When PbS (Fm-3m) is measured, the smallest direct gap is 0.41 eV (rocksalt, 300 K, direct). When galena (PbS) (Fm-3m) is calculated with optB86b-vdW, the theoretical smallest direct gap is 0.375 eV. We ran DFT-PBE on orthorhombic La2NiO4 (#69) (remark: doubtful: it includes the strain energy of another functional's geometry) and found that its ΔEf is -2.75 eV atom⁻¹. When trigonal NbReSe3Te (#156) is calculated with rVV10, the ρ_calc is 7.566 g cm⁻³, the average distance from each atom to its closest neighbor is 2.634 Å, the lattice parameter a is 3.541 Å, the cell length c is 13.01 Å and the avg. NN distance at the Re site (6 neighbors) is 2.576 Å. When monoclinic Ga6SeS5 (#8) is calculated with SevenNet-l3i5+D3(BJ) (machine-learned potential), the ΔEf is -0.70 eV atom⁻¹. When cubic Ba2ZrSnO6 (#225) is calculated with DFT-PBEsol, the ΔEf is -2.91 eV atom⁻¹. When tetragonal Y2CoGa8 (#123) (+2.4% (110) biaxial strain, out-of-plane dimension fixed) is calculated with DFT (LDA), the D(E) averaged from about 0.4 eV below to about 0.4 eV above EF is 0.349 states/eV per atom, the E_strain is 13.08 meV/atom and the mean in-plane stress (negative in compression) is 4.923 GPa. When orthorhombic Sn2GeSiO8 (#65) is calculated with DFT (LDA), the harmonic mean of the directional hole effective masses is 1.402 m₀. Experiment gives ZnO (P63mc) a highest zone-centre phonon of 552 cm⁻¹ (the silent B1 mode, at 10 K, by inelastic neutron scattering, on a single crystal). We ran DFT (LDA) on B3 zinc oxide (remark: without LO-TO splitting) and found that its highest optical phonon frequency at Γ is 403 1/cm. When rhombohedral PdGeO2 (#166) (under biaxial strain of -2.4% in the (0001) plane) is calculated with DFT-PBEsol, the lattice parameter a is 2.907 Å, the cell length c is 19.29 Å, the ρ_calc is 7.447 g cm⁻³, the average distance from each atom to its closest neighbor is 2.024 Å, the min. Ge–1NN distance is 1.973 Å and the longest Ge–X distance (X = first-shell neighbor) is 1.973 Å. We ran DFT-PBE on a sheet of SiSSe (on the lattice of GeSSe) (remark: doubtful) and found that its ionization potential (IP) is 6.46 eV. We ran DFT-PBEsol on tetragonal FePt2Ni9 (#123) (under biaxial strain of +1% in the (110) plane) and found that its net spin moment is 0.76 μB/atom. We ran GFN1-xTB (tight binding) on orthorhombic GeSi4C4Sn (#44) (under biaxial strain of +1% in the (001) plane) and found that its D(E) averaged from about 0.2 eV below to about 0.2 eV above EF is 0.179 states/eV per atom, its E_strain is 2.101 meV/atom and its mean in-plane stress (negative in compression) is 2.532 GPa. In experiments on BN (F-43m), the volume is 5.91 Å³/atom (diffraction). We ran DFT (LDA) on hexagonal boron nitride (#187) (P-6m2 before relaxation) and found that its V/N is 8.7 Å3/atom. We ran DFT-PBEsol on hcp aluminum (#194) (remark: without LO-TO splitting) and found that its highest optical phonon frequency at Γ is 322 1/cm. We ran PET-OMat-S (machine-learned potential) on MgNi2Zn (Fm-3m) and found that its C11 is 115.0 GPa, its C12 is 116.6 GPa and its C44 is 86.62 GPa. We ran DFT-PBEsol on orthorhombic CsCNS (#62) (under +1.2% shear between [010] and [001]) and found that its average distance from each atom to its closest neighbor is 1.785 Å, its min. C–1NN distance is 1.192 Å and its longest C–X distance (X = first-shell neighbor) is 1.192 Å. We ran PBE+D3(BJ) on trigonal In3GaSe3S (#156) (-4.5% (0001) biaxial strain, out-of-plane dimension fixed) and found that its theoretical E_gap is 1.15 eV. When tetragonal W2Al (#136) is calculated with r2SCAN+SOC, the D(E) averaged from about 0.4 eV below to about 0.4 eV above EF is 0.494 states/eV per atom. In the lab, Fe3NiN (Pm-3m) shows a saturation moment per atom of 1.43 μB (powder). We ran revTPSS on antiperovskite Fe3NiN and found that its net spin moment is 1.62 μB/atom. We ran HSE06@PBE on trigonal YGa4AlN6 (#156) and found that its theoretical E_gap is 2.89 eV. When orthorhombic Na2Ge2Se5 (#63) (under uniaxial strain of -1.6% in the [010] direction) is calculated with DFT-PBEsol, the longest Se–X distance (X = first-shell neighbor) is 2.395 Å and the mean lateral strain ε_lat is 0.505 %. We ran GFN1-xTB (tight binding) on rhombohedral ordered InP0.6As0.4 (#160) and found that its V/N is 27.1 Å3/atom. We ran HSE06@PBE on tetragonal In2GaP3 (#119) (under biaxial strain of -3% in the (001) plane) and found that its theoretical E_gap is 1.67 eV. When tetragonal TaVSe5 (#107) is calculated with PET-OMAD-S (machine-learned potential) (remark: without LO-TO splitting), the highest optical phonon frequency at Γ is 309 1/cm.